First-principles data

MgCd4S5 (space group I-4, #82) by HSE -> theoretical minimum direct band gap 2.54 eV, theoretical band gap with SOC 2.51 eV, D_calc 4.23 g/cm³, ΔE vs. competing phases 7 meV atom⁻¹
CuAsO3 (space group R-3) by HSE -> theoretical minimum direct band gap 0.89 eV
BiInS3 (space group P2_1/m, #11) by HSE -> theoretical minimum direct band gap 2.15 eV [observed: BiInS3 (Pnma): band gap 1.3 eV (film, 500 nm, optical absorption)]
In3AlO6 (space group Ia-3, #206) by HSE -> theoretical minimum direct band gap 3.28 eV, D_calc 6.54 g/cm³, ΔE vs. competing phases 71 meV atom⁻¹
Na2PdO2 (space group Immm, #71) by HSE06+D3 -> theoretical minimum direct band gap 3.94 eV, D_calc 4.78 g/cm³, ΔE vs. competing phases -99 meV atom⁻¹ [observed: Na2PdO2 (orthorhombic): density 4.6 g/cm³ (X-ray density, X-ray diffraction)]
Mg2TaN3 (space group Cmc2_1, #36) by PBE0 -> theoretical minimum direct band gap 5.14 eV, theoretical band gap with SOC 4.94 eV, D_calc 5.71 g/cm³, ΔE vs. competing phases 59 meV atom⁻¹
CaHgO2 (space group R-3m, #166) by HSE -> theoretical minimum direct band gap 4.25 eV, theoretical band gap with SOC 3.74 eV
CaC2-III (space group C2/m) by HSE -> theoretical minimum direct band gap 4.11 eV